crystal & space group & system & functional & remark & result & expt. \\
\hline
Pd$_3$Ag$_2$ & P4/mmm & - & AM05 & - & N(E) within ~0.2 eV of E$_F$ 0.856 states/eV per atom & - \\
GeO & - & free-standing 2D crystal & DFT-LDA & - & electron affinity (EA) 3.5 eV & - \\
Nb$_4$Mo$_3$Ru & Pmmm & +2% biaxial strain in the (001) plane & DFT (r2SCAN) & - & d$_{max}$ from Nb to its first coordination shell 2.830 Å; strain along the (001) plane normal -1.989 % & - \\
Fe2Ni9As & P4/mmm & - & DFT-LDA & - & net magnetization 0.8 Bohr magnetons per atom & - \\
InGaS$_3$ & P6$_1$ & -4.5% uniaxial strain along [0001], other dimensions held & TASK & - & calculated E$_g$ (direct) 3.498 eV & unstrained InGaS3 (P61): band gap 2.73 eV (imaging spectroscopic ellipsometry) \\
MnSnCl$_6$ & P312 & - & DFT (PBEsol) & not the ground state; doubtful & electron band mass 0.63 m0 & - \\
Mg$_8$S$_5$Se$_2$Te & P3m1 & - & DFT (PBEsol) & - & average volume per atom 25 Å³ per atom & - \\
Rb3KZn2Pb2 & Pm, No. 6 & (001)-plane biaxial strain: -2.25% & DFT (r2SCAN) & - & average volume per atom 39 Å³ per atom & - \\
C$_2$H$_5$N$_3$O$_3$ & Cc & at 4 GPa & DFT-LDA & - & calculated band gap 3.0 eV & - \\
TaNbGe & P$\bar{6}$2m & - & DFT (PBEsol) & - & N(E) within ~0.2 eV of E$_F$ 0.918 states/eV per atom & - \\
Kr & Im$\bar{3}$m & at 3 GPa & HSE06+D3 & - & average volume per atom 36 Å³ per atom & - \\
V$_2$Pd$_2$GeSi & Pmc2$_1$ & on the lattice of Ta2Pd2GeSi & DFT (PBEsol) & - & bulk modulus K 128 GPa & - \\